NaSrAlF6 (Pna21): calculated and measured properties

Volume
- calculated, r2SCAN meta-GGA: 12.54 Å³/atom
- lab: 12.72 Å³/atom (diffraction)